DFT results

formula	space group	case	theory	result	observed
HfPtS₄	P2/m	+1% uniaxial strain along [100]	PBE+D3(BJ)	lattice constant a 5.690 Å; unit-cell parameter b 3.586 Å; c-axis length 5.854 Å; mass density 6.982 g/cm3; mean nearest-neighbour distance 2.442 Å; smallest first-neighbour distance of platinum 2.415 Å	-
Mn₆PtNiN₂	P4/mmm	-	PBEsol	cell volume per atom 10.1 Å³/atom	-
NaLiSe	P4/nmm	-	LDA	bulk elastic modulus 32 GPa	-
Hf2ZrCN2	C2	C2 order	PBEsol	density of states within about 0.4 eV of the Fermi energy 0.268 states/eV per atom	-
PbHg₅S₃Se₃	Cm	-	r²SCAN	average of the 4 shortest interatomic distances from the Hg site 2.648 Å	-
ordered PbSe₀.₅Te₀.₅	P4/mmm	-	PBE	cell volume per atom 32.9 Å³/atom	-
high quartz (SiO₂)	-	+3% biaxial strain in the (0001) plane	PET-OMat-S (machine-learned potential)	cell volume per atom 14.3 Å³/atom	unstrained SiO2 (P6222): volume 13.23 Å³/atom (diffraction)
Sn₄AsF₄Cl	Cm	+2% biaxial strain in the (010) plane	vdW-DF2	energy relative to the unstrained structure 2.188 meV atom⁻¹; average in-plane stress (tensile positive) 0.682 GPa	-